Simulation summary

Within rev-vdW-DF2, zinc(II) bromide (space group P-3m1, no. 164) is found to have a volume of 25 Å³ per atom. In experiments on ZnBr2 (I41/acd), the volume is 29.42 Å³/atom (diffraction). Within rVV10, C10H10Cl4N2Pt (space group C2/m, no. 12) is found to have a lattice constant a of 10.26 Å, a lattice constant b of 11.64 Å, a lattice constant c of 6.691 Å, a density of 2.624 g/cm³, a mean distance to the nearest neighbour of 1.337 Å and a β of the conventional cell of 128.4 °. When it is measured, b = 11.695 Å (single crystal, 173 K, single-crystal X-ray diffraction, on the paper's own axes). FeRhAl2 (space group P4/mmm) was studied in PBEsol+DMFT, where its largest lasting moment of a d shell in the paramagnet equals 0.421 μB, its largest instantaneous moment of a d shell equals 1.657 μB and its mass enhancement of the quasiparticles equals 1.489. Ge4 Ni4 Y3 (space group Immm, no. 71) was studied in DFT (PBEsol), where its density of states within about 0.4 eV of the Fermi level equals 0.604 states/eV per atom.